First-principles data

Sn₂PtSe₆ (space group R-3, No. 148), two-dimensional crystal, number of layers: 1 by HSE06 → calculated Eg 2.15 eV
ScHfAu₄(010) (space group C2/m, No. 12), 3.5-Å-thick slab by HSE12s → calculated Eg 0.00 eV
ScRhCuAl(110) (space group F-43m, No. 216), 6.5-Å-thick slab by SG4 → calculated Eg 0.00 eV
Os2Sb2TeS (space group P-1) by PBEsol → calculated Eg 0.60 eV
Mn3Ga2Al2, (100) film, about 8 Å thick (on the ordered crystal's own axes), with In for the outermost Al by r²SCAN → calculated Eg 0.00 eV
BaSrAgCuO4 (space group Pmmm) by HSE06 → calculated Eg 0.00 eV
In3PAs2 (space group Imm2), (100) surface, 8.5 Å film by r²SCAN → calculated Eg 1.31 eV; vs expt.: bulk In3PAs2 (alloy, F-43m): band gap 0.7 eV (0 K, transmission edge and photoluminescence)
WMo2Se3Te3 (space group Cm), sheet, 1 layer by HSE06+D3 → calculated Eg 1.82 eV
Ba₂ScBiO₆ (space group R-3, No. 148) by CAM-B3LYP → calculated Eg 6.51 eV
Y4PdAg2Ga (space group R-3m), (10-10) surface, 7.2 Å film by HISS → calculated Eg 0.00 eV
CrCuAl(101) (space group P4/nmm, No. 129), 8.3-Å-thick slab by HSE12s → calculated Eg 0.00 eV
PdRhAg (space group P2/m, No. 10) by r²SCAN → calculated Eg 0.00 eV
Ir₂Si(100) (space group Pnma, No. 62), 10.5-Å-thick slab by HSEsol → calculated Eg 0.00 eV
LaGaSe₂ (space group Cmcm, No. 63) by HSE06 → calculated Eg 0.00 eV
CdHg2Zn2Te5 (space group C2), (100) surface, 10.0 Å film by HSE06 → calculated Eg 2.00 eV
Rb₃TaSe₂Po₂(110) (space group Fmm2, No. 42), 17.0-Å-thick slab by HSE12 → calculated Eg 2.48 eV
CoNi₃ (space group P-6m2, No. 187) by HSEsol → calculated Eg 0.00 eV
Ca3PdAl3Ge2 (space group P-62m), (10-10) surface, 6.0 Å film by r²SCAN → calculated Eg 0.00 eV
Ti₂ZnAl(110) (space group P4/mmm, No. 123), 7.9-Å-thick slab by HSE06 → calculated Eg 0.00 eV
Hg₂SiS₄(100) (space group I-42m, No. 121), 8.7-Å-thick slab by HSE06 → calculated Eg 2.86 eV
Y₃PtZn₃Si₂, (10-10) surface slab, thickness: approx. 12 Å, indexing: ordered cell, substitution: Lu for outermost Y by HSE06 → calculated Eg 0.00 eV
WMoGe₂Si₂ (space group Amm2, No. 38) by HSE06 → calculated Eg 0.00 eV
La₂CuZnSi₂ (space group P-6m2, No. 187) by HSE06 → calculated Eg 0.00 eV
Pd₂Al(100) (space group Pnma, No. 62), 10.8-Å-thick slab by HISS+SOC → calculated Eg 0.00 eV